First-principles data

r²SCAN run on BiPa2O2 [I4/mmm] finished: enthalpy of formation = -2.46 eV per atom
r²SCAN run on Ir3Zr5S [P6_3/mcm, no. 193] finished: enthalpy of formation = -1.04 eV per atom
r²SCAN run on Pd3K2O4 [Fmmm, no. 69] finished: enthalpy of formation = -0.88 eV per atom
PBEsol run on LaZrTaO6 [P321] finished: enthalpy of formation = -3.30 eV per atom
r²SCAN+rVV10 run on TiTl2F6 [Fm-3m, no. 225] finished: enthalpy of formation = -2.99 eV per atom
r²SCAN+rVV10 run on MgNaF3 [Pnma, no. 62] finished: enthalpy of formation = -3.55 eV per atom; vs experiment: formation enthalpy = -1716 kJ/mol, or -3.557 eV/atom (298 K)
vdW-DF-cx run on Nb2Sb3S4F [P-6m2, no. 187] finished: enthalpy of formation = -0.95 eV per atom
r²SCAN run on orthorhombic ReO2 finished: enthalpy of formation = -1.64 eV per atom; vs experiment: formation enthalpy = -445.2 kJ/mol (at 298 K, by a solid-electrolyte electrochemical cell)
PBEsol run on Chevrel-phase Mo6BaS8 finished: enthalpy of formation = -0.99 eV per atom
r²SCAN+rVV10 run on SnSr3Te4 [Fmm2, no. 42] finished: enthalpy of formation = -1.58 eV per atom
r²SCAN run on Mg2WRe2O12 [P21/c] finished: enthalpy of formation = -2.23 eV per atom
PBEsol run on ZnPd2 [I4/mmm, no. 139] finished: enthalpy of formation = -0.45 eV per atom
r²SCAN+D4 run on SbOF [Ama2, no. 40] finished: enthalpy of formation = -1.91 eV per atom
r²SCAN run on foordite (Nb2SnO6) finished: enthalpy of formation = -2.59 eV per atom
PBEsol run on KPd3Pb2 [P6mm] finished: enthalpy of formation = -0.21 eV per atom
optB86b-vdW run on CaSeO2 [P-1, no. 2] finished: enthalpy of formation = -1.97 eV per atom
r²SCAN run on LiGeP [P6_3mc, no. 186] finished: enthalpy of formation = -0.35 eV per atom
r²SCAN run on InSiP2N5 [P212121] finished: enthalpy of formation = -0.51 eV per atom
r²SCAN run on Cd2Rb2TeO6 [C2/m, no. 12] finished: enthalpy of formation = -1.46 eV per atom
r²SCAN run on SrPt3Ga2 [P6/mmm] finished: enthalpy of formation = -0.95 eV per atom
r²SCAN+rVV10 run on PbSr2Se3 [P4/mmm, no. 123] finished: enthalpy of formation = -1.82 eV per atom
r²SCAN run on BiTlO2 [C2/c, no. 15] finished: enthalpy of formation = -1.05 eV per atom
r²SCAN run on HfLiCsF6 [P312, no. 149] finished: enthalpy of formation = -3.68 eV per atom
r²SCAN run on RuIrSb2 [P21/m] finished: enthalpy of formation = -0.23 eV per atom